Calculated properties

Task: estimate the PBEsol result for NbMoN (Pmn21, no. 31).
Answer: volume 12.5 Å³/atom

Task: estimate the r²SCAN result for Y2Pt3Zn (R-3m).
Answer: volume 18.4 Å³/atom

Q: What does rVV10 give for Ti2PdTe3Se3 (R3, no. 146)?
A: The volume is 25.5 Å³/atom.

Q: What does r²SCAN give for ordered AgIn0.5Ga0.5S2 (I-42m, no. 121)?
A: The volume is 23.0 Å³/atom.

Task: estimate the r2SCAN+D3(BJ) result for C6N6O3 (P63/m, no. 176) (remark: doubtful).
Answer: volume 12.9 Å³/atom

Task: estimate the r2SCAN+D3(BJ) result for RbCs2P (Fm-3m, no. 225).
Answer: volume 38.7 Å³/atom

Q: What does B3LYP give for CaFeS2O8 (C2/m, no. 12)?
A: The volume is 13.2 Å³/atom.

Q: What does r²SCAN give for ScPd2In2 (P-3m1, no. 164)?
A: The volume is 19.9 Å³/atom.

In the lab, AgCuS (Pmc21) shows a volume of 17.58 Å³/atom (13 K, diffraction).
Task: estimate the PET-OMat-S (machine-learned potential) result for silver copper sulfide (AgCuS) (P63/mmc, no. 194).
Answer: volume 16.8 Å³/atom

Task: estimate the r2SCAN+D3(BJ) result for GdAuSTe (R-3m, no. 166).
Answer: volume 26.7 Å³/atom

Q: What does PET-MAD-S 1.6 (machine-learned potential) give for Al5Sb3Te3 (Pmm2)?
A: The volume is 31.1 Å³/atom.

Q: What does r²SCAN give for YCoH6 (R-3m, no. 166)?
A: The volume is 7.3 Å³/atom.

Task: estimate the PET-OMat-S (machine-learned potential) result for PbZnO2 (Pnma, no. 62) (pressurized to 8 GPa).
Answer: volume 13.7 Å³/atom

Q: What does r²SCAN give for CoCu2In2 (P3m1, no. 156) (remark: doubtful)?
A: The volume is 16.4 Å³/atom.

Experimentally, FeGa (R-3m) has a volume of 13.33 Å³/atom (diffraction).
Task: estimate the r2SCAN+rVV10 result for FeGa (Cmcm, no. 63) (remark: not the ground state).
Answer: volume 13.1 Å³/atom

Task: estimate the PET-OMat-S (machine-learned potential) result for Mg4Rh3Ir (R-3m).
Answer: volume 15.2 Å³/atom

Q: What does r2SCAN+rVV10 give for Ti2RuZn (P4/mmm)?
A: The volume is 14.7 Å³/atom.

Q: What does PET-OMat-S (machine-learned potential) give for ScHf4Ti (Amm2) (+2.4% biaxial strain in the (100) plane)?
A: The volume is 22.5 Å³/atom.

In experiments on NiWO4 (P2/c), the volume is 10.65 Å³/atom (diffraction).
Q: What does MACE-MPA-0 (machine-learned potential) give for nickel(II) tungstate (NiWO4) (P-1, no. 2) (remark: not the ground state)?
A: The volume is 11.3 Å³/atom.

Q: What does r²SCAN give for TaPd6In (P4/mmm, no. 123)?
A: The volume is 15.6 Å³/atom.

Task: estimate the r2SCAN+D3(BJ) result for P2OS2 (Cmc21).
Answer: volume 20.0 Å³/atom

Experimentally, InBr (Cmcm) has a volume of 32.67 Å³/atom (diffraction).
Q: What does PBEsol give for indium(I) bromide (InBr) (Cmcm, no. 63)?
A: The volume is 30.3 Å³/atom.

Q: What does PBEsol give for In2GaPAs2 (Imm2)?
A: The volume is 25.3 Å³/atom.

Task: estimate the optB88-vdW result for CaSnS2 (P4/mmm, no. 123) ((001) in-plane biaxial strain of +3%).
Answer: volume 25.4 Å³/atom

Task: estimate the PET-OMat-S (machine-learned potential) result for BaIr2As2 (I4/mmm).
Answer: volume 21.9 Å³/atom

Q: What does LDA give for ordered Zn0.2Cd0.8S0.4Se0.6 (R3m, no. 160) ((0001) in-plane biaxial strain of +2%)?
A: The volume is 25.4 Å³/atom.

Q: What does PET-OMat-S (machine-learned potential) give for ordered Sn0.25Si0.625Ge0.125 (Pm, no. 6)?
A: The volume is 24.3 Å³/atom.

Q: What does TM give for Mg4AgCu (I422, no. 97)?
A: The volume is 18.8 Å³/atom.

Q: What does MACE-MPA-0 (machine-learned potential) give for ordered BaSe0.25S0.5Te0.25 (Pmmm, no. 47) (+1.5% strain applied along the [001] axis)?
A: The volume is 37.5 Å³/atom.

Task: estimate the HSE12s result for NbCr3 (Immm, no. 71).
Answer: volume 12.9 Å³/atom

Q: What does HISS give for ordered SiSe1.5S0.5 (Fmm2, no. 42) (remark: doubtful: it relaxed to a cell whose proportions differ from the given one's by over 8%)?
A: The volume is 21.5 Å³/atom.

Q: What does LDA give for Cs4ZnAs2 (R-3m, no. 166)?
A: The volume is 41.1 Å³/atom.